DFT results

crystal; space group; system; observed; method; remark; theoretical energy gap [eV]
fluorite calcium fluoride; -; -2.25% uniaxial strain along [111]; unstrained CaF2 (Fm-3m): band gap = 12.0 eV; r2SCAN+D3(BJ); -; 8.03
BaZnGe3; I4mm; -; -; MS-PBEl; -; 0.00
Al4PAs3; R3m; +2% biaxial strain in the (0001) plane, other dimensions held; -; DD-r2SCANH; -; 2.25
MoWV8; P-1; -; -; r2SCAN+SOC; -; 0.00
chalcopyrite AgGaS2; I-42d; -0.75% uniaxial strain along [001]; unstrained AgGaS2 (chalcopyrite, I-42d): band gap = 2.55 eV; DFT (PBEsol); -; 0.94
Ca2NCl (calcium nitride chloride); P63/mmc; -; -; evGW@r2SCAN; -; 4.49
PtS2Cl6; P-1; at 2 GPa; -; HSE06+D3(BJ); -; 3.05
Al2GaP3; R3; -; -; HSE06 hybrid DFT; -; 2.41
ScAl4N5; I-4m2; -1.5% uniaxial strain along [100]; Al0.8Sc0.2N (alloy, P63mc): band gap = 5.0 eV (film, absorption edge from spectroscopic ellipsometry); HSE06 hybrid DFT; -; 3.76
Al3BP4; R3m; -; -; optB88-vdW; -; 1.16
Ni3Ag; Pm-3m; -; -; TPSS; -; 0.00
Ni2RhAl; P4/mmm; -; -; HSE06 hybrid DFT; doubtful: it relaxed to a cell whose proportions differ from the given one's by over 8%; 0.00
FrAsN2; Fd-3m; -; -; DFT (PBEsol); -; 0.00
Y3CuZn3Si2; P-62m; -; -; SCAN+rVV10; -; 0.00
Sn2Ge2STeSe2; Pm; -; -; PBE0; -; 1.56
Sn2Pb2S3Se; Cm; -; -; HSE06 hybrid DFT; -; 0.48